DFT results

crystal, symmetry, system, method, result, experiment
trigonal PdAu2In, P3m1, 8 GPa, revTPSS, density of states within about 0.2 eV of the Fermi energy 0.352 states/eV per atom; mean Fermi velocity ⟨vF⟩ 7.747 10⁵ m/s, -
hexagonal CoBC, P-6m2, 1.5 GPa, SCAN, density of states within about 0.2 eV of the Fermi energy 0.326 states/eV per atom; mean Fermi velocity ⟨vF⟩ 3.463 10⁵ m/s; spin polarisation in the vicinity of the Fermi level -74.15 %; highest spin magnetic moment among all atomic sites 1.761 Bohr magnetons, -
monoclinic Ti3NiSi4, Pm, "biaxial ε∥ = +0.75%, (001) plane", r2SCAN, density of states within about 0.2 eV of the Fermi energy 0.441 states/eV per atom, -
tetragonal tin monophosphide, -, "biaxial ε∥ = -1%, (001) plane", PBEsol, density of states within about 0.2 eV of the Fermi energy 0.250 states/eV per atom; mean Fermi velocity ⟨vF⟩ 13.38 10⁵ m/s, -
NaLaAl2Ge2, Pmm2, -, PBE, density of states within about 0.2 eV of the Fermi energy 0.371 states/eV per atom, -
cubic Ti4CN3, Pm-3m, -, r2SCAN, density of states within about 0.2 eV of the Fermi energy 0.368 states/eV per atom, -
cubic nickel, Im-3m, -, PBE, density of states within about 0.2 eV of the Fermi energy 1.662 states/eV per atom; mean Fermi velocity ⟨vF⟩ 2.666 10⁵ m/s; spin polarisation in the vicinity of the Fermi level -64.83 %; highest spin magnetic moment among all atomic sites 0.542 Bohr magnetons, "Ni (Fm-3m): ordered moment 0.62 μB (for Ni, neutron scattering)"
La2TiCoO6, Fm-3m, -, r2SCAN, density of states within about 0.2 eV of the Fermi energy 0.429 states/eV per atom; spin polarisation in the vicinity of the Fermi level -98.80 %; highest spin magnetic moment among all atomic sites 2.646 Bohr magnetons, "La2TiCoO6 (P21/c): ordered moment 2.88 μB (for Co, 1.5 K, neutron powder diffraction)"